Benchmark for NH4ReO4 (I41/a)

Density: calculated: GGA-PBE 3.58 g/cm³ | expt.: 3.97 g/cm³ (298 K)
Volume: calculated: GGA-PBE 12.46 Å³/atom | expt.: 11.16 Å³/atom (40 K, diffraction); 11.21 Å³/atom (140 K, diffraction); 11.17 Å³/atom (60 K, diffraction)
Formation energy: calculated: GGA-PBE -1.139 eV/atom | expt.: -945.6 kJ/mol, or -0.98 eV/atom (formation enthalpy, 298 K); -975.5 kJ/mol, or -1.011 eV per atom (formation enthalpy)